First-principles data

| compound | symmetry | case | functional | remark | result | expt. |
|---|---|---|---|---|---|---|
| Ta6Ge2P | P-62m | - | PET-OMat-S (machine-learned potential) | - | elastic constant C44 115.8 GPa; Poisson's ratio ν_H in the Hill approximation 0.292; polycrystalline longitudinal elastic wave velocity v_l 4.839 km s⁻¹; transverse sound velocity v_t of the polycrystalline aggregate 2.623 km s⁻¹; Θ_D (elastic) 341.5 K | - |
| Zr3CoNi2Zn3 | P-62m | - | DFT-HSE06 | - | density of states within about 0.2 eV of the Fermi energy 0.572 states/eV per atom; spin polarization near the Fermi level 4.46 %; largest atomic spin magnetic moment 1.514 Bohr magnetons | - |
| CaCdSi | Cmcm | - | r2SCAN+D4 | - | cell volume per atom 23.2 A^3/atom | - |
| MgSiO3 post-perovskite | - | +1% [010] uniaxial strain | DFT-r2SCAN | - | theoretical band gap 5.92 eV | unstrained MgSiO3 (enstatite, Pbca): band gap 8.8 eV (300 K, normal-incidence specular reflectance) |
| NbTi3Sb2P2 | P3m1 | +1.5% [0001] uniaxial strain | r2SCAN+SOC | - | density of states within about 0.2 eV of the Fermi energy 0.419 states/eV per atom | - |
| 2-MnP4 | - | ε_biax = -2% in the (010) plane | DFT-HSE06 | - | cell volume per atom 13.8 A^3/atom | unstrained MnP4 (P-1): volume 14.61 Å³/atom (diffraction) |
| Rb2HfIBr5 | I4mm | +2.25% [110]/[001] shear strain | PET-OMat-S (machine-learned potential) | doubtful: this method may have relaxed the cell to another structure than the given one | strain energy E_s -2.106 meV/atom; shearing stress 0.057 GPa | - |
| Rb2LiBi | Cmcm | ε_biax = -2% in the (001) plane | PET-OMat-S (machine-learned potential) | - | cell volume per atom 41.7 A^3/atom | - |
| Co6SiGe2 | P-62m | - | DFT-PBEsol | - | elastic constant C13 136.0 GPa; elastic constant C33 250.0 GPa; elastic constant C44 96.86 GPa; largest atomic spin magnetic moment 0.925 Bohr magnetons; Poisson's ratio ν_H in the Hill approximation 0.324; polycrystalline longitudinal elastic wave velocity v_l 5.964 km s⁻¹ | - |
| La3P2Se | Immm | using the La3P2S cell parameters | DFT-r2SCAN | - | theoretical band gap 0.00 eV | - |
| stannite-type Ag2ZnSnS4 | - | (001) biaxial strain, ε_∥ = +1.5%, ε_⊥ = 0 | DFT-PBEsol | - | strain energy E_s 4.065 meV/atom; average of the two in-plane principal stresses (tension taken as positive) 1.888 GPa | - |
| LaCo2B2 | I4/mmm | - | BEEF-vdW | - | ρλ product along [001] 11.10 10⁻¹⁶ Ω m² | - |
| Pd2AgSn | P4/mmm | - | DFT-PBEsol | - | free-carrier plasma energy averaged over all directions 6.552 eV; Drude plasma frequency for light polarized in the basal plane 7.066 eV; Drude ħω_p (c-axis component) 5.379 eV; orientation-averaged ρλ product 9.014 10⁻¹⁶ Ω m²; product of resistivity and electron mean free path in the ab plane 8.128 10⁻¹⁶ Ω m²; ρλ product along [001] 11.53 10⁻¹⁶ Ω m² | - |
| AlBP2 | P3m1 | - | DFT-HSE06 | - | heat of formation -0.31 eV/atom | - |
| Sc3Ga | I4/mmm | - | AM05 | - | heat of formation -0.29 eV/atom | - |
| ZrPtGe | F-43m | - | DFT-HSE06 | - | theoretical smallest direct gap 2.491 eV; hole eff. mass (directional harmonic avg.) 0.364 m_0; shear modulus (VRH average) 71.71 GPa; isotropic Young's modulus in the Voigt–Reuss–Hill (VRH) scheme 187.8 GPa; elastic constant C11 235.7 GPa; elastic constant C12 128.0 GPa | - |
| CrSi2 | Fddd | - | DFT-r2SCAN | - | cell volume per atom 11.6 A^3/atom | CrSi2 (P6422): volume 12.02 Å³/atom (diffraction) |
| Zn2SnGeSb4 | I-4 | - | PBEsol0 | - | cell volume per atom 29.1 A^3/atom | - |
| Be4CdTe5 | I-4m2 | -0.8% [001] uniaxial strain | DFT-r2SCAN | without LO-TO splitting | maximum zone-center phonon frequency (no LO-TO splitting) 512 1/cm | - |
| Mg3RhGa2 | Immm | -1% [100] uniaxial strain | DFT-HSE06 | doubtful: it relaxed to a cell whose proportions differ from the given one's by over 8%; without LO-TO splitting | maximum zone-center phonon frequency (no LO-TO splitting) 293 1/cm | - |
| MnGa2S4 | I-4 | (001) biaxial strain, ε_∥ = +3%, ε_⊥ = 0 | DFT-PBEsol | - | largest atomic spin magnetic moment 4.168 Bohr magnetons; strain energy E_s 9.741 meV/atom; average of the two in-plane principal stresses (tension taken as positive) 2.343 GPa | - |
| ScInN2 | P3m1 | - | DFT-PBEsol | doubtful | hole eff. mass (directional harmonic avg.) 0.580 m_0 | - |
| CsRbTe | P4/nmm | - | PET-OMAD-S (machine-learned potential) | - | heat of formation -1.01 eV/atom | - |
| Ti3Co | Immm | - | DFT-r2SCAN | - | density 5.691 g/cm³; mean nearest-neighbour (NN) spacing 2.559 Å; lattice constant a 3.068 Å; unit-cell edge length b 4.366 Å; c-axis length 8.823 Å; average Co-site bond length (8 nearest neighbors) 2.595 Å | - |